First-principles data

We ran HSE06 on Zn12TiS13 in R3 and found that its volume per atom is 20.2 Å^3/atom.
When TlNi3S4 in Fmm2 is calculated with r2SCAN, the volume per atom is 22.9 Å^3/atom.
We ran r2SCAN on MoCoSi in Pnma and found that its volume per atom is 12.4 Å^3/atom.
When Cu4O3(O2) in C2 is calculated with r2SCAN+U+rVV10, the volume per atom is 10.0 Å^3/atom.
We ran r2SCAN on RhIrP in P4/nmm and found that its volume per atom is 14.1 Å^3/atom.
We ran r2SCAN on Zr12Au4C9Bi6 in C2/m and found that its volume per atom is 18.7 Å^3/atom.
When Sc3ThZrCN4 in P21/m is calculated with r2SCAN, the volume per atom is 13.2 Å^3/atom.
We ran r2SCAN+D4 on Mo7S13 in Pmma and found that its volume per atom is 18.6 Å^3/atom.
When La3HfN4 in P2/c is calculated with r2SCAN, the volume per atom is 16.4 Å^3/atom.
When Cu3Ti4TaO12 in P63/mcm is calculated with r2SCAN, the volume per atom is 11.3 Å^3/atom.
We ran r2SCAN on cesium zirconate in Cmcm and found that its volume per atom is 21.8 Å^3/atom.
We ran r2SCAN on La2TbAu2As4 in C2/m (spin polarisation off) and found that its volume per atom is 24.9 Å^3/atom.
When Ca9Pd6H2 in R-3 is calculated with r2SCAN, the volume per atom is 22.6 Å^3/atom.
As measured, CuO (C2/c) has a volume of 10.11 Å³/atom (diffraction). When tenorite (cupric oxide) is calculated with r2SCAN+U+rVV10, the volume per atom is 10.3 Å^3/atom.
When ScGa(BO3)2 in R-3 is calculated with r2SCAN, the volume per atom is 9.3 Å^3/atom.
When Cr3SbO6 in P2/c is calculated with r2SCAN+U, the volume per atom is 11.4 Å^3/atom.
We ran r2SCAN on MgAl2ZrN4 in R-3m and found that its volume per atom is 11.2 Å^3/atom.
As measured, CoO(OH) (P63/mmc) has a volume of 7.77 Å³/atom (diffraction). We ran r2SCAN+U on cobalt oxyhydroxide in Pnma and found that its volume per atom is 7.1 Å^3/atom.
We ran r2SCAN on CuAu3Be4 in R3 and found that its volume per atom is 12.2 Å^3/atom.
When ordered Mg0.5Cd0.5S in R32 is calculated with HSE06, the volume per atom is 29.6 Å^3/atom.
We ran r2SCAN+rVV10 on KIr2B2 in I4/mmm and found that its volume per atom is 17.9 Å^3/atom.
In the lab, Si2ON2 (Cmc21) shows a volume of 11.82 Å³/atom (diffraction). We ran r2SCAN on sinoite (disilicon dinitride oxide) and found that its volume per atom is 11.9 Å^3/atom.
We ran r2SCANh on AgPtO(AsO4) in C2/c and found that its volume per atom is 12.3 Å^3/atom.
We ran r2SCAN+U on Y2Be2MnSi2O10 in P21/c and found that its volume per atom is 10.5 Å^3/atom.
We ran r2SCAN+rVV10 on Rb2PtTe2 in Immm and found that its volume per atom is 34.5 Å^3/atom.
We ran r2SCAN on BaLaTi2N4 in P4/nmm and found that its volume per atom is 15.2 Å^3/atom.
When antiperovskite Fe3InN in Pm-3m is calculated with r2SCAN, the volume per atom is 11.7 Å^3/atom.
When Sr5Sn2IF in I4/mcm is calculated with r2SCAN, the volume per atom is 36.0 Å^3/atom.
When InMo3Te3 in P63/m is calculated with r2SCAN, the volume per atom is 26.2 Å^3/atom.
When Ag3Po2 in Pmma is calculated with r2SCAN, the volume per atom is 26.2 Å^3/atom.
We ran r2SCAN on Cr2CuB2 in I-4m2 and found that its volume per atom is 9.1 Å^3/atom.
When Rb2Zr21O6N18 in P-62m is calculated with r2SCAN, the volume per atom is 13.1 Å^3/atom.